Computed values

When NbMo2Al (P42/mmc) is calculated with DFT-r2SCAN, the V/N is 15.8 Å³ per atom.

When V$_{2}$CsF$_{6}$ (Imma, #74) is calculated with DFT-r2SCAN, the V/N is 16.0 Å³ per atom.

When Fe$_{4}$O$_{11}$P$_{2}$ (P$\bar{1}$, #2) is calculated with DFT-PBE, the V/N is 14.0 Å³ per atom.

We ran DFT-r2SCAN on PtSr$_{2}$N$_{2}$ (I4/mmm, #139) and found that its V/N is 19.1 Å³ per atom.

We ran DFT-r2SCAN on CuMnLaGe$_{2}$ (Cccm, #66) and found that its V/N is 18.9 Å³ per atom.

When In$_{2}$Lu$_{4}$O$_{9}$ (Pmm2, #25) is calculated with DFT-HSE06, the V/N is 13.9 Å³ per atom.

We ran DFT-PBE on Heusler Mn2VAl (Fm-3m) and found that its V/N is 12.3 Å³ per atom.

When VCdTlO$_{4}$ (Cc, #9) is calculated with DFT-PBEsol, the V/N is 17.9 Å³ per atom.

In the lab, CsMnF4 (P4/n) shows a volume of 17.45 Å³/atom (293 K, diffraction). When CsMnF4 (P4/n) is calculated with r2SCAN+U, the V/N is 16.8 Å³ per atom.

We ran r2SCAN+rVV10 on CuBiCs$_{2}$Cl$_{6}$ (P6$_{3}$mc, #186) and found that its V/N is 28.8 Å³ per atom.

We ran r2SCAN+D4 on OH$_{2}$SeCl$_{2}$ (P$\bar{1}$, #2) and found that its V/N is 17.9 Å³ per atom.

When PbCaK$_{2}$O$_{4}$ (C2/m, #12) is calculated with DFT-r2SCAN, the V/N is 15.7 Å³ per atom.

We ran r2SCAN+rVV10 on (As4S4)(NH3)2 (C2) and found that its V/N is 18.1 Å³ per atom.

When FeMnTa (Imma, #74) is calculated with DFT-r2SCAN, the V/N is 13.6 Å³ per atom.

Experiment gives GaCsSe3 (P21/c) a volume of 32.34 Å³/atom (diffraction). When GaCsSe$_{3}$ (P2$_{1}$/c, #14) (NSP calculation) is calculated with r2SCAN+rVV10, the V/N is 31.7 Å³ per atom.

When Cd$_{2}$SrP$_{2}$ (P$\bar{3}$m1, #164) is calculated with DFT-r2SCAN, the V/N is 24.0 Å³ per atom.

In the lab, ThOTe (P4/nmm) shows a volume of 21.47 Å³/atom (diffraction). We ran r2SCANh on ThOTe (P4/nmm) and found that its V/N is 24.3 Å³ per atom.

We ran DFT-r2SCAN on double perovskite Ba$_{2}$LiIO$_{6}$ and found that its V/N is 13.8 Å³ per atom.

We ran DFT-r2SCAN on SrNi3Ir2Sb3 (Cmcm) and found that its V/N is 18.9 Å³ per atom.

When ThSr$_{6}$O$_{8}$ (Fm$\bar{3}$m, #225) is calculated with DFT-r2SCAN, the V/N is 18.5 Å³ per atom.

We ran DFT-r2SCAN on NiLaAsO$_{6}$ (P312, #149) and found that its V/N is 12.0 Å³ per atom.

When CdPbAg$_{2}$S$_{4}$ (Pc, #7) is calculated with r2SCAN+rVV10, the V/N is 25.0 Å³ per atom.

When GaCr3S6 (R3) is calculated with DFT-r2SCAN, the V/N is 17.4 Å³ per atom.

We ran DFT-PBE on Eu(OH)Cl (P63mc) and found that its V/N is 18.5 Å³ per atom.